Calculated properties

* DyCuIn (P-62m, no. 189): r2SCAN K_0 85 GPa
* PbNi(SeO3)2 (Pnma, no. 62): r²SCAN+U volume per atom 13.8 A^3/atom; vs lab value: volume = 13.62 Å³/atom (293 K, diffraction)